According to PBE, ScPdZnAl (F-43m) (remark: without LO-TO splitting) has an ω_max(Γ) of 251 cm⁻¹.

According to PBE+D3(BJ), Hg2ZnTe3 (C2) has a theoretical widest DOS gap near the Fermi level E_F of 0.318 eV and a theoretical occupied-unoccupied gap of 0.318 eV.

According to PBE, a neutral scandium monovacancy (site 1 of 2) in ordered Sc0.8In0.2N (C2/m) (30 atoms per supercell, pure elements as reference) has a defect formation energy of 8.89 eV.

At the r2SCAN level, the (010) surface of HfFeSi (Pnma) (3.9 Å film) (remark: doubtful) shows a D(E) averaged from about 0.2 eV below to about 0.2 eV above E_F of 0.990 states/eV per atom.

At the rev-vdW-DF2 level, a (010) surface slab of PdAuSn8 (about 12 Å thick, orientation given in the ordered crystal's axes, with indium in place of the outermost tin) (remark: doubtful) shows a D(E) averaged from about 0.2 eV below to about 0.2 eV above E_F of 0.435 states/eV per atom.

At the PBEsol level, a (11-20) surface slab of ThPb (thickness ≈ 9 Å) shows a workfunction of 3.31 eV.

According to PBE, FeCo3(110) (P4/mmm) (5.3 Å thick) has a workfunction of 4.56 eV.

According to GFN1-xTB (tight binding), a neutral Pt vacancy in TiPtS4 (P-3m1) (24-atom cell) (remark: doubtful: it relaxed to a cell whose proportions differ from the given one's by over 8%) has a D(E) averaged from about 0.4 eV below to about 0.4 eV above E_F of 0.830 states/eV per atom.

At the LDA level, the (11-20) surface of wurtzite InSb (P63mc) (9.1 Å film) shows a specific surface energy of 0.46 J/m2.

Measurements on Mg0.5Zn0.5O (alloy, P63mc) find a band gap of 4.5 eV (film). At the HSE06@PBE level, ordered Mg0.5Zn0.5O (Cm) shows a theoretical band-gap energy of 3.73 eV.

At the PBEsol level, Ga2AlP3(100) (I-4m2) (3.9 Å thick) shows an electron affinity (EA) of 3.76 eV.

At the PBEsol level, GeS (R3m) (under -3% of biaxial strain in the (0001) plane) (remark: doubtful: it relaxed to a cell whose proportions differ from the given one's by over 8%) shows a theoretical occupied-unoccupied gap of 0.191 eV.

At the LDA level, YAg3AuIn (R3m) (remark: doubtful: the cell and its end members may not have kept one structure) shows an energy of mixing ΔE_mix (reference states: YAg4In and YAu4In, both in space group F-43m) of -25.50 meV/atom.

According to r2SCAN, GeCSi6 (Cm) has a density of 2.906 g/cm³, an average distance from each atom to its closest neighbor of 2.147 Å, a lattice parameter a of 12.85 Å, a b-axis length of 3.662 Å, a lattice parameter c of 6.180 Å and an angle β between the conventional lattice vectors a and c of 95.68 deg.

According to LDA, ordered Cd0.5Zn0.5O(010) (Pmc21) (12.1 Å thick) has a theoretical smallest valence-to-conduction band gap at the same k-point of 0.551 eV.

According to MEAM (force field), the (11-20) surface of L11 PtCu (R-3m) (4.1 Å film) has a specific surface energy of 1.86 J/m2.

According to PBE, ordered In0.5Ga0.5As(010) (Cm) (8.4 Å thick) has an E_vac − E_VBM of 4.94 eV.

According to MEAM (force field), Fe2Ni(0001) (P-3m1) (7.2 Å thick) has a specific surface energy of 2.30 J/m2.

At the LDA level, Hg3Zn2CdS3Se3(10-10) (P31m) (18.5 Å thick) shows an electron affinity (EA) of 4.78 eV.

At the PBEsol level, a sheet of Al4Te2SeS shows a lattice parameter a of 3.845 Å, a b-axis length of 6.658 Å and a thickness d from the bottommost to the topmost atom of 5.081 Å.

According to PET-MAD-S 1.6 (machine-learned potential), a selenium-for-antimony substitution (site 2 of 2) in Ga3AsSb2 (P3m1) (site fraction 1/8) has a ΔE_sub of -0.31 eV.

At the r2SCAN+D3(BJ) level, a neutral platinum monovacancy in HfPtSe2Te2 (P3m1) (24 atoms/cell) shows a mean outward NN displacement Δr around the defect of -0.181 Å and a greatest distance moved by any host atom of 0.375 Å.

At the PBE+SOC level, Ta substituting for Nb (site 1 of 2) in NbTiSiGe (Pmmm) (25% Ta) shows a D(E) averaged from about 0.4 eV below to about 0.4 eV above E_F of 0.510 states/eV per atom.

At the PBEsol level, Ru2NiPt3Al6 (Cm) shows a theoretical band-gap energy of 0.00 eV.